According to r²SCAN, La₄Se₇S [P1] has a cell volume per atom of 25.9 Å³/atom.
According to r²SCAN, V₁₂AuGa₃ [Pmmm] has a cell volume per atom of 14.0 Å³/atom.
At the r2SCAN+U level, MnAlSnO₅ [Pnnm] shows a cell volume per atom of 13.6 Å³/atom.
According to r2SCANh, CaFe2O4-type SrIn₂O₄ has a cell volume per atom of 13.2 Å³/atom. Experimentally, it has a volume of 13.10 Å³/atom (diffraction).
At the r²SCAN level, SrMgIn₃ [I4̄m2] shows a cell volume per atom of 27.9 Å³/atom.
At the r2SCANh level, Pb₄SnTe₅ [R3̄m] shows a cell volume per atom of 34.2 Å³/atom.
According to r²SCAN, Ba₃CrS₅ [P6₃/mcm] has a cell volume per atom of 25.0 Å³/atom.
According to HSE06+D3, ilmenite-type ZnTiO₃ [R3̄] has a cell volume per atom of 10.1 Å³/atom.
At the r2SCAN+rVV10 level, KInO [C2/m] shows a cell volume per atom of 22.2 Å³/atom.
According to r2SCAN+rVV10, TaW [Cmmm] has a cell volume per atom of 16.6 Å³/atom.
At the HSE06+D3 level, Pr2CF2 [P-3m1] shows a cell volume per atom of 16.9 Å³/atom.
According to r2SCAN+rVV10, Ba₄SbAsO [I4mm] has a cell volume per atom of 34.6 Å³/atom.
At the r2SCAN+rVV10 level, Tl3PO4 [P63] shows a cell volume per atom of 18.6 Å³/atom.
According to r²SCAN, Sc₄SeS₅ [C2/m] has a cell volume per atom of 22.2 Å³/atom.
At the r²SCAN level, Ag₂CdGeS₄ [Pmn2₁] shows a cell volume per atom of 23.0 Å³/atom.
According to r²SCAN, MgHgZn2Se4 [I-42m] has a cell volume per atom of 25.1 Å³/atom.
According to HSE, Ca₁₀InNb₅O₂₄ [P1̄] has a cell volume per atom of 12.7 Å³/atom.
At the r2SCAN+rVV10 level, ErSiO [R-3m] shows a cell volume per atom of 16.5 Å³/atom.
At the r2SCAN+rVV10 level, Cu₂ZnSiSe₄ [Pmn2₁] shows a cell volume per atom of 20.8 Å³/atom.
According to r²SCAN, Sc₄Pt₂In₅ [Pbam] has a cell volume per atom of 21.2 Å³/atom.
At the r²SCAN level, Ta₂Co₃Ge [P6₃/mmc] shows a cell volume per atom of 12.9 Å³/atom.
According to r²SCAN, ScRhH₃ [Cmcm] has a cell volume per atom of 8.7 Å³/atom.
At the vdW-DF3-opt2 level, ZnRe₂O₈ [P3̄m1] shows a cell volume per atom of 16.0 Å³/atom.
According to r²SCAN, cinnabar-type HgSe [P3221] has a cell volume per atom of 27.8 Å³/atom. In experiments on HgSe (F-43m), the volume is 28.07 Å³/atom (diffraction).